- niobyl phosphate (NbO(PO4)) [No. 9]: r2SCAN calculated smallest direct band-gap energy Eg,dir 3.81 eV
- ZnHg11S12 [No. 1]: r2SCAN heat of formation -0.25 eV atom⁻¹
- delafossite copper(I) aluminate [No. 166], temperature: 300, grain: 20: Boltzmann equation in r2SCAN+U average lattice thermal conductivity at 300 K from the Boltzmann transport equation with r2SCAN+U 59.19 W/m-K, lattice thermal conductivity along the least conductive direction at 300 K (BTE, r2SCAN+U) 55.24 W/m-K, ratio of κph along the most conductive direction to that along the least conductive (300 K, Boltzmann equation, r²SCAN+U) 1.21, average phonon linewidth-to-frequency ratio at 300 K from the Boltzmann transport equation with r2SCAN+U 1.93 %, coherence fraction κC/κL at 300 K (r2SCAN+U, BTE) 0.28 %, average lattice thermal conductivity at 300 K for a grain size of 20 nm (r2SCAN+U) 16.5 W/m-K [measured: thermal conductivity 3.5 W/(m K) (delafossite, 298 K)]
- chalcopyrite CuBS2: HISS band gap calculated with HISS 3.23 eV, calculated Eg^dir − Eg (HISS) 0.00 eV [measured: band gap 3.61 eV (powder, UV-Vis diffuse reflectance)]
- SiP3H [No. 146]: r2SCAN bulk modulus K 45 GPa
- GeOsS [No. 31]: DD-RSH-CAM with spin-orbit coupling calculated minimum direct energy gap less the fundamental gap with the dielectric-dependent range-separated hybrid DD-RSH-CAM 0.36 eV
- cubic BZO: PBEsol heat of formation -3.38 eV atom⁻¹ [measured: formation enthalpy -1779 kJ/mol, or -3.688 eV/atom (cubic perovskite, powder, 298.15 K, bomb calorimetry)]
- TiMgCl6 [No. 162]: r2SCAN+U+rVV10 net spin moment 0.00 μB/atom
- TeSeO4 [No. 26]: G0W0 with the Bethe-Salpeter equation (from r2SCAN) calculated G0W0+BSE optical gap 4.20 eV, lowest G₀W₀-BSE excitation energy at Q = 0 4.25 eV, calculated binding energy of the exciton associated with the optical gap 0.46 eV
- Nb8Zr [No. 139]: anisotropic Eliashberg theory in r2SCAN anisotropic Migdal–Eliashberg critical temperature Tc calculated with r²SCAN 18.0 K
- CaB2O4 [Pbcn], temperature: 300: HSE06 HSE06 κph(300 K) along the crystallographic c axis from the Peierls–Boltzmann equation 1.99 W/m-K
- Zn3CuC2 [No. 156]: r2SCAN bulk modulus K 70 GPa
- ordered Zr0.75Ti0.25N (01-18) surface [No. 166]: r2SCAN workfunction 2.25 eV
- GeS2 [P42/nmc]: r2SCAN+D4 with independent particles and HSE06's gap, where absorption reaches 1 per μm (remark: by direct transitions alone, 0.35 eV above the indirect gap) photon energy at which the absorption coefficient reaches 1 μm⁻¹ 2.62 eV
- V2PdCa2O8 [No. 14]: r2SCAN+rVV10 calculated VBM–CBM gap 2.04 eV
- GeSbTe [Pnna], temperature: 600, bands: hse06, carriers: electrons, doping: 19: strained cells' stresses (r2SCAN+rVV10) longitudinal elastic modulus (AMSET input) 41 GPa
- magnesium indium sulfide (MgIn2S4) [No. 166]: HSE06 with spin-orbit coupling where it matters, at 300 K n-type DOS effective mass md* at the HSE06 level 0.75 m_0
- Sc3S4 [Pm-3m]: r2SCAN modulus of elasticity in shear 64 GPa, E 157 GPa
- Be2GeS4 [No. 121]: r2SCANh average volume per atom 17.5 Å³ per atom
- AlSnF5 [P212121]: r2SCAN, of the electrons alone, at long wavelengths refraction index 1.600, birefringence δ 0.010
- PdCuO2 [No. 98]: r2SCAN+U net spin moment 0.00 μB/atom
- Cd2HgSeS2 [No. 119]: HSE06 calculated smallest direct band-gap energy Eg,dir 1.30 eV
- ScKS2 [No. 166], temperature: 300: Boltzmann equation in PET-MAD, on a structure that the potential relaxed and DFT didn't mean lattice thermal conductivity κL at 300 K (BTE, machine learning potential) 5.95 W/m-K, lattice thermal conductivity along the most conductive direction at 300 K from the Boltzmann transport equation with a machine-learned potential 6.97 W/m-K, smallest eigenvalue of κ_lat (ML potential, phonon BTE, T = 300 K) 3.91 W/m-K, anisotropy factor κ_lat(max)/κ_lat(min) at T = 300 K from the BTE with MLIP force constants 1.78, direction-averaged LTC in the isotopically pure limit at 300 K (MLP-based phonon BTE) 6.01 W/m-K, avg. phonon linewidth/frequency (300 K, BTE, ML potential) 1.46 %
- Au2Bi4O9 (001) surface [No. 114]: r2SCAN ionization energy 4.86 eV
- CdCuO2 [No. 123]: r2SCAN+U modulus of elasticity in shear 47 GPa, E 128 GPa
- TiOs3B8 [P63/mmc]: phonons alone in r2SCAN, at 300 K mean free path of conduction electrons at 300 K with the r2SCAN meta-GGA 13.1 nm
- Hf2Ni [I4/mcm], (332) surface, no spin: r2SCAN surface formation energy 2.10 J/m2
- molybdic oxide (MoO3) [No. 5]: rev-vdW-DF2 calculated smallest direct band-gap energy Eg,dir 1.90 eV [measured: MoO3 (orthorhombic alpha-MoO3, Pnma): smallest direct gap 3.2 eV (nanostructure, diffuse reflectance spectroscopy)]
- In7Si2O8 [Fm-3m]: PBEsol average volume per atom 16.2 Å³ per atom
- Ba5Nb4O15 [P-3m1]: HSE06 net spin moment 0.00 μB/atom
- lead chlorobromide (PbBrCl) [No. 62], (001) surface plane: r2SCAN ionization energy 6.91 eV
- PbCsP [No. 186]: r2SCAN+rVV10 heat of formation -0.40 eV atom⁻¹